{"compound": "F1 O4 Sr2 V1", "space_group": "C2/m", "method": "r2SCAN", "volume [Å³/atom]": 15.2}
{"compound": "O2 Ti1", "space_group": "C2/c", "method": "r2SCAN", "volume [Å³/atom]": 16.1, "observed": "O2 Ti1 (P42/mnm): volume = 10.41 Å³/atom (diffraction)"}
{"compound": "Ga2 Sn3 Sr1", "space_group": "Pnma", "method": "r2SCAN", "volume [Å³/atom]": 27.8}
{"compound": "La2CoAs4", "space_group": "Pm", "method": "r2SCAN", "volume [Å³/atom]": 23.3}
{"compound": "Be2 O4 Si1", "space_group": "I-4", "method": "r2SCAN", "volume [Å³/atom]": 8.5, "observed": "Be2 O4 Si1 (R-3): volume = 8.82 Å³/atom (diffraction)"}
{"compound": "BaSnRuO5", "space_group": "P-1", "method": "r2SCAN", "volume [Å³/atom]": 13.9}
{"compound": "Au3 La1 Ni2 Sb4", "space_group": "Pm", "method": "r2SCAN+rVV10", "volume [Å³/atom]": 20.8}
{"compound": "Ni4Pd5Cu", "space_group": "P4/mmm", "method": "r2SCAN", "volume [Å³/atom]": 12.9}
{"compound": "Sb2 Se7 V1", "space_group": "C2/m", "method": "r2SCAN+rVV10", "volume [Å³/atom]": 26.1}
{"compound": "Ca4 Ge5 O24 Sr4 Ti3", "space_group": "P1", "method": "r2SCAN", "volume [Å³/atom]": 11.0}
{"compound": "F3 Li6 Mn2 O5", "space_group": "Cc", "method": "HSE06", "volume [Å³/atom]": 8.4}
{"compound": "As2 Mg1 Mn2 Ni1", "space_group": "P-4m2", "method": "r2SCAN", "volume [Å³/atom]": 17.1}
{"compound": "Co2 O6 Sr3", "space_group": "Ccce", "method": "r2SCAN+U", "volume [Å³/atom]": 13.7}
{"compound": "Na2HfGeO5", "space_group": "Pna21", "system": "no spin", "method": "r2SCAN", "volume [Å³/atom]": 14.4}
{"compound": "Ga1 O2 Sr3", "space_group": "Pmmn", "method": "r2SCAN", "volume [Å³/atom]": 21.4}
{"compound": "As1 F1 O4 V1", "space_group": "P2/c", "method": "r2SCAN+U+rVV10", "volume [Å³/atom]": 11.2}
{"compound": "ordered Fe₃Ge₀.₅Si₀.₅", "space_group": "P4/mmm", "method": "r2SCAN", "volume [Å³/atom]": 11.6}
{"compound": "B29 Ba5 O4", "space_group": "C2", "method": "r2SCAN", "volume [Å³/atom]": 11.0}
{"compound": "La2 O5 Sn2", "space_group": "P-4m2", "method": "r2SCAN+rVV10", "volume [Å³/atom]": 18.1}
{"compound": "O5 W1 Zn2", "space_group": "Cmcm", "method": "r2SCAN", "volume [Å³/atom]": 12.2}
{"compound": "Co2 Fe6 O20 P3 V1", "space_group": "Pm", "method": "r2SCAN+U", "volume [Å³/atom]": 11.4}
{"compound": "Au4 Cl1 P1", "space_group": "P-1", "method": "r2SCAN+rVV10", "volume [Å³/atom]": 19.9}
{"compound": "Al1 In1 S1 Se2", "space_group": "P6₁", "method": "r2SCAN+rVV10", "volume [Å³/atom]": 25.5}
{"compound": "Bi1 Ga1 Zr5", "space_group": "I4/mmm", "method": "r2SCAN", "volume [Å³/atom]": 22.0}
{"compound": "N4 Na1 Ta1 W1", "space_group": "Pm", "method": "r2SCAN", "volume [Å³/atom]": 13.4}
{"compound": "Cd1 Ho1 Li1 P2", "space_group": "Pnma", "method": "r2SCAN", "volume [Å³/atom]": 20.3}
{"compound": "N5 Nb2 Sr1 Ti1", "space_group": "Cmcm", "method": "r2SCAN", "volume [Å³/atom]": 13.2}
{"compound": "Al3 Cu1 Mn2", "space_group": "C2/m", "method": "r2SCAN", "volume [Å³/atom]": 13.6}
{"compound": "Pd1 S3 Si1", "space_group": "Pbam", "method": "rev-vdW-DF2", "volume [Å³/atom]": 21.1}
{"compound": "O4 Se1 Sn2", "space_group": "P2₁/c", "method": "r2SCAN+rVV10", "volume [Å³/atom]": 13.6}
{"compound": "Cu1 O4 Se1", "space_group": "Pnma", "method": "r2SCAN+U+rVV10", "volume [Å³/atom]": 12.1}
{"compound": "Ag1 Cu5 P2", "space_group": "P4/nmm", "method": "r2SCAN+rVV10", "volume [Å³/atom]": 13.5}